Computed values

- TaZr$_{2}$CN (C2, no. 5): r2SCAN resistivity ρ at 300 K 46.9 micro-ohm cm
- Co$_{3}$Ru$_{3}$MoTa (P4mm, no. 99): r2SCAN resistivity ρ at 300 K 15.8 micro-ohm cm
- AlAg$_{4}$ (C2/m, no. 12), in the Ag$_{4}$In lattice: r2SCAN resistivity ρ at 300 K 7.9 micro-ohm cm
- Ti2CN (P63/mmc): r2SCAN resistivity ρ at 300 K 29.3 micro-ohm cm
- Sc$_{2}$Te (P6$_{3}$/mmc, no. 194): PBEsol (remark: doubtful) resistivity ρ at 300 K 121.4 micro-ohm cm
- TiPdIrAu (I-4m2), on the lattice of TiPdNiAu: r2SCAN resistivity ρ at 300 K 14.1 micro-ohm cm
- PtRuHfMg (F$\bar{4}$3m, no. 216): PBEsol resistivity ρ at 300 K 10.5 micro-ohm cm
- In$_{3}$AuSc$_{4}$ (P4/mmm, no. 123): PBEsol resistivity ρ at 300 K 40.9 micro-ohm cm
- TiZr$_{2}$Al (P4/mmm, no. 123), in the MgZr$_{2}$Ti lattice: PBEsol resistivity ρ at 300 K 70.3 micro-ohm cm
- AlCu$_{3}$ (P4/mmm, no. 123): PBEsol resistivity ρ at 300 K 4.0 micro-ohm cm
- AuTa (Cmme, no. 67): PBEsol resistivity ρ at 300 K 15.4 micro-ohm cm
- Al$_{4}$CuPtSc$_{2}$ (Amm2, no. 38): PBEsol resistivity ρ at 300 K 25.4 micro-ohm cm
- BaNi2As2 (C2/m): PBEsol resistivity ρ at 300 K 45.0 micro-ohm cm; vs lab value: BaNi2As2 (I4/mmm): resistivity = 50 μΩ cm (single crystal, in the basal plane, 300 K, dc resistivity)
- Ti4IrRh (P4/mmm): r2SCAN resistivity ρ at 300 K 10.5 micro-ohm cm
- Ag (Fm-3m): r2SCAN resistivity ρ at 300 K 1.8 micro-ohm cm; vs lab value: resistivity = 1.6 μΩ cm (300 K)
- CuIn (P6/mmm): r2SCAN resistivity ρ at 300 K 8.7 micro-ohm cm
- BaLaHf2O5 (P4/mmm): PBEsol resistivity ρ at 300 K 82.4 micro-ohm cm
- NiAl$_{3}$ (nickel trialuminide) (Cmcm, no. 63): r2SCAN resistivity ρ at 300 K 10.5 micro-ohm cm; vs lab value: NiAl3 (Pnma): resistivity = 28.8 μΩ cm (298 K, printed as conductivity)
- Zn$_{4}$CuNi$_{2}$ (I4/mmm, no. 139): r2SCAN resistivity ρ at 300 K 10.1 micro-ohm cm
- W$_{3}$TiB$_{4}$ (Pmm2, no. 25): PBEsol resistivity ρ at 300 K 16.3 micro-ohm cm
- WTiSi$_{4}$ (F222, no. 22): r2SCAN resistivity ρ at 300 K 25.4 micro-ohm cm
- Zr$_{5}$C$_{2}$N$_{3}$ (P$\bar{6}$m2, no. 187), in the Nb$_{5}$C$_{2}$N$_{3}$ lattice: PBEsol resistivity ρ at 300 K 38.2 micro-ohm cm
- Al$_{2}$Ga$_{2}$N$_{3}$P (P3m1, no. 156): r2SCAN (remark: doubtful) resistivity ρ at 300 K 35.0 micro-ohm cm
- MgPd2Zn (Cmmm): r2SCAN resistivity ρ at 300 K 4.7 micro-ohm cm
- Mo$_{2}$Ti (Cmcm, no. 63): r2SCAN resistivity ρ at 300 K 15.0 micro-ohm cm
- TaW2VP4 (P-6m2): r2SCAN resistivity ρ at 300 K 18.5 micro-ohm cm
- NbZr$_{2}$Si$_{2}$ (P4/mbm, no. 127): PBEsol resistivity ρ at 300 K 13.5 micro-ohm cm
- Ni$_{2}$LaP$_{2}$ (I4/mmm, no. 139), at 5 GPa: PBEsol resistivity ρ at 300 K 20.0 micro-ohm cm; vs lab value: Ni2LaP2 (I4/mmm) at ambient pressure: resistivity = 152 μΩ cm (polycrystal, 300 K, four-probe ac)
- GaZnMg (F$\bar{4}$3m, no. 216): r2SCAN resistivity ρ at 300 K 7.4 micro-ohm cm
- NiRuLaP$_{2}$ (I$\bar{4}$m2, no. 119): r2SCAN resistivity ρ at 300 K 140.2 micro-ohm cm
- Hf$_{2}$NS (P6$_{3}$/mmc, no. 194): r2SCAN resistivity ρ at 300 K 34.8 micro-ohm cm
- InPt$_{5}$P (P4/mmm, no. 123): r2SCAN (remark: doubtful) resistivity ρ at 300 K 16.8 micro-ohm cm